Simulation summary

HSE06 gives LiNiMn2F7 (P-1) a calculated band gap of 4.7 eV.
r2SCAN+rVV10 predicts that alpha-ZrI2 has a calculated band gap of 0.3 eV. In experiments on it, the band gap is 0.1 eV (α (β-MoTe2 type), approximate, electrical).
r2SCAN+rVV10 predicts that trigonal Ta2CSe2 (P-3m1, #164) has a calculated band gap of 0.0 eV.
r²SCAN predicts that Ba3Al2O6 (P-1) has a calculated band gap of 4.1 eV.
HSE06 gives tetragonal NaK2OF (P4/nmm, #129) a calculated band gap of 3.4 eV.
DD-r2SCANH with spin-orbit coupling gives orthorhombic CuNa2P (Cmcm, #63) a calculated band gap of 1.4 eV.
r2SCAN+rVV10 gives monoclinic BiTlO2 (C2/c, #15) a calculated band gap of 1.4 eV.
HSE06 predicts that Li2MnO2 (P-3m1) has a calculated band gap of 4.3 eV.
HSE06 predicts that triclinic Hf2LiAsS3 (P-1, #2) has a calculated band gap of 1.1 eV.
r²SCAN gives tetragonal Ba3GeO5 (I4/mcm, #140) (without spin polarization) a calculated band gap of 3.6 eV.
HSE06+D3 predicts that Sr2MgBr6 (R-3) has a calculated band gap of 5.3 eV.
HSE06 predicts that orthorhombic Cu2CsCl3 (Cmcm, #63) has a calculated band gap of 3.7 eV. Experiment gives Cu2CsCl3 (Cmcm) an optical gap of 4.33 eV (film, 90 K, optical absorption).
an optimally tuned hybrid gives trigonal B2O3 (P32, #145) a calculated band gap of 12.8 eV. As measured, B2O3 (α, hexagonal, P3121) has a band gap of 9.0 eV.
r²SCAN predicts that tetragonal Be4Ni2Co3P (P4mm, #99) has a calculated band gap of 0.0 eV.
r²SCAN gives LiCaAs (P-62m) a calculated band gap of 1.7 eV.
r²SCAN predicts that tetragonal Ir2LaSb2 (P4/nmm, #129) has a calculated band gap of 0.0 eV.
r²SCAN gives trigonal Be3Ba2O5 (P-3c1, #165) a calculated band gap of 3.5 eV.
optB86b-vdW gives rhombohedral Nd2N (R-3m, #166) (remark: 4f levels left out) a calculated band gap of 0.0 eV.
HSE06 predicts that hexagonal NbHS2 (P63/mmc, #194) has a calculated band gap of 2.4 eV.
HSE06 predicts that hexagonal DyO3H3 (P63/m, #176) (remark: 4f levels left out) has a calculated band gap of 5.9 eV.
DD-r2SCANH with spin-orbit coupling gives rock-salt AgCl (Fm-3m, #225) a calculated band gap of 3.2 eV. Experiment gives it a band gap of 3.25 eV (rock salt, indirect).
HSE06 predicts that monoclinic HgSe6Br2 (C2/m, #12) has a calculated band gap of 1.8 eV.
HSE06+D3 predicts that rhombohedral AlBiO3 (R3m, #160) has a calculated band gap of 4.1 eV.
r²SCAN gives rhombohedral Al8MgSc4 (R3m, #160) a calculated band gap of 0.0 eV.